Calculated properties

* Sn3SeTe2 [C2/c, No. 15], (001)-plane biaxial strain: -0.8%: DFT-r2SCAN lattice constant a 7.570 Å, lattice constant b 13.23 Å, lattice constant c 7.723 Å, density 6.281 g/cm³, mean distance to the nearest neighbour 3.051 Å, shortest distance from Sn to its first shell of neighbours 3.005 Å
* Rb2TlTb3S6 [C2/m], at 0.5 GPa: DFT-PBEsol lattice constant a 6.932 Å, lattice constant b 12.01 Å, lattice constant c 7.804 Å, density 5.591 g/cm³, mean distance to the nearest neighbour 2.854 Å, shortest distance from Tl to its first shell of neighbours 3.217 Å
* TiMo3S6Te2 [P3m1], +0.8% biaxial strain in the (0001) plane: r2SCAN+D3(BJ) lattice constant a 3.323 Å, lattice constant c 25.09 Å, density 5.420 g/cm³, mean distance to the nearest neighbour 2.472 Å, shortest distance from Te to its first shell of neighbours 2.705 Å, longest distance from Te to its first shell of neighbours 2.710 Å
* W3MoSe8 [P-6m2, No. 187]: r2SCAN+D3(BJ) lattice constant a 3.300 Å, lattice constant c 26.11 Å, density 8.625 g/cm³, mean distance to the nearest neighbour 2.529 Å
* C20H10N2 [P-1, No. 2], P = 4 GPa: r2SCAN+D3(BJ) lattice constant a 3.497 Å, lattice constant b 11.96 Å, lattice constant c 12.94 Å, density 1.716 g/cm³, mean distance to the nearest neighbour 1.168 Å, shortest distance from C to its first shell of neighbours 1.076 Å; vs measured: C20H10N2 (P-1): a = 3.79, b = 12.861, c = 13.503 Å (100 K, X-ray diffraction, on the paper's own axes)
* Ta5Mn3 [P4/mmm], +2.25% uniaxial strain along [001]: DFT-r2SCAN lattice constant a 3.063 Å, lattice constant c 13.09 Å, density 14.46 g/cm³, mean distance to the nearest neighbour 2.656 Å, shortest distance from Ta to its first shell of neighbours 2.655 Å, longest distance from Ta to its first shell of neighbours 3.467 Å
* Ru3Ir2Ni2 [R-3m, No. 166]: DFT-r2SCAN lattice constant a 2.662 Å, lattice constant c 44.56 Å, density 14.66 g/cm³, mean distance to the nearest neighbour 2.591 Å, shortest distance from Ni to its first shell of neighbours 2.579 Å, longest distance from Ni to its first shell of neighbours 2.662 Å
* Y2SiGe [Amm2, No. 38]: DFT-r2SCAN lattice constant a 3.888 Å, lattice constant b 4.287 Å, lattice constant c 10.64 Å, density 5.213 g/cm³, mean distance to the nearest neighbour 2.773 Å
* Cu3AgSn2S4Se2 [P1, No. 1]: DFT-r2SCAN lattice constant a 6.560 Å, lattice constant b 6.810 Å, lattice constant c 6.834 Å, density 5.157 g/cm³, mean distance to the nearest neighbour 2.356 Å
* C9H5N [P-1, No. 2], (010)-plane biaxial strain: -1.5%: r2SCAN+D3(BJ) lattice constant a 3.704 Å, lattice constant b 8.796 Å, lattice constant c 10.02 Å, density 1.334 g/cm³, mean distance to the nearest neighbour 1.148 Å, shortest distance from H to its first shell of neighbours 1.081 Å
* L12 VRh3: DFT-r2SCAN lattice constant a 3.779 Å, density 11.07 g/cm³, mean distance to the nearest neighbour 2.672 Å, shortest distance from V to its first shell of neighbours 2.672 Å, longest distance from V to its first shell of neighbours 2.672 Å; vs measured: a = 3.784 Å (diffraction)
* α-boron trioxide [P3121, No. 152], uniaxial strain ∥ [0001]: -3%: DFT-r2SCAN lattice constant a 4.355 Å, lattice constant c 8.104 Å, density 2.606 g/cm³, mean distance to the nearest neighbour 1.368 Å, shortest distance from B to its first shell of neighbours 1.367 Å, longest distance from B to its first shell of neighbours 1.374 Å; vs measured: unstrained B2O3 (B2O3-I (hexagonal), P3121): density 2.56 g/cm³; unstrained B2O3 (hexagonal, P3121): a = 4.33, c = 8.32 Å
* MoWGe4 [Cmmm, No. 65]: DFT-r2SCAN lattice constant a 4.698 Å, lattice constant b 8.185 Å, lattice constant c 4.699 Å, density 10.48 g/cm³, mean distance to the nearest neighbour 2.667 Å, shortest distance from W to its first shell of neighbours 2.697 Å
* TiMnTe4 [P-3m1, No. 164]: rev-vdW-DF2 lattice constant a 3.764 Å, lattice constant c 12.57 Å, density 6.602 g/cm³, mean distance to the nearest neighbour 2.712 Å, shortest distance from Ti to its first shell of neighbours 2.769 Å, longest distance from Ti to its first shell of neighbours 2.769 Å
* Ag2CuAl3 [P3m1, No. 156]: DFT-PBEsol lattice constant a 2.877 Å, lattice constant c 12.89 Å, density 6.476 g/cm³, mean distance to the nearest neighbour 2.670 Å
* ScTiSnN [P-3m1]: DFT-r2SCAN lattice constant a 3.224 Å, lattice constant c 13.91 Å, density 5.980 g/cm³, mean distance to the nearest neighbour 2.366 Å
* CaCu2O3 [Cmmm, No. 65]: DFT-r2SCAN lattice constant a 3.879 Å, lattice constant b 11.35 Å, lattice constant c 3.227 Å, density 5.032 g/cm³, mean distance to the nearest neighbour 1.990 Å
* Ti2Rh [I4/mmm, No. 139]: DFT-r2SCAN lattice constant a 3.049 Å, lattice constant c 9.810 Å, density 7.232 g/cm³, mean distance to the nearest neighbour 2.676 Å, shortest distance from Ti to its first shell of neighbours 2.676 Å, longest distance from Ti to its first shell of neighbours 3.320 Å; vs measured: a = 3.078, c = 9.882 Å (MoSi2 type); Ti2Rh (phase not stated): density 6.76 g/cm³
* Ga2PAs [R-3m]: DFT-r2SCAN lattice constant a 3.925 Å, lattice constant c 39.03 Å, density 4.695 g/cm³, mean distance to the nearest neighbour 2.376 Å
* Zr3NiO [Cmcm], -2% biaxial strain in the (001) plane: DFT-r2SCAN lattice constant a 3.269 Å, lattice constant b 10.73 Å, lattice constant c 8.921 Å, density 7.398 g/cm³, mean distance to the nearest neighbour 2.342 Å, shortest distance from Zr to its first shell of neighbours 2.251 Å
* Nb3ZnIn2 [P4/mmm, No. 123], P = 9 GPa: DFT-r2SCAN lattice constant a 2.877 Å, lattice constant c 12.50 Å, density 9.211 g/cm³, mean distance to the nearest neighbour 2.808 Å, shortest distance from Zn to its first shell of neighbours 2.739 Å, longest distance from Zn to its first shell of neighbours 2.877 Å
* Cd7HgS7Se [R3m, No. 160]: DFT-r2SCAN lattice constant a 4.186 Å, lattice constant c 82.09 Å, density 5.162 g/cm³, mean distance to the nearest neighbour 2.556 Å, shortest distance from Se to its first shell of neighbours 2.641 Å, longest distance from Se to its first shell of neighbours 2.655 Å
* TiSn3O8 [Immm, No. 71]: DFT-HSE06 lattice constant a 6.276 Å, lattice constant b 6.660 Å, lattice constant c 6.675 Å, density 6.333 g/cm³, mean distance to the nearest neighbour 1.998 Å, shortest distance from Ti to its first shell of neighbours 1.964 Å
* O1-NiO2 [P-3m1]: HSE06+D3 lattice constant a 2.761 Å, lattice constant c 4.589 Å, density 4.971 g/cm³, mean distance to the nearest neighbour 1.846 Å, shortest distance from Ni to its first shell of neighbours 1.846 Å, longest distance from Ni to its first shell of neighbours 1.846 Å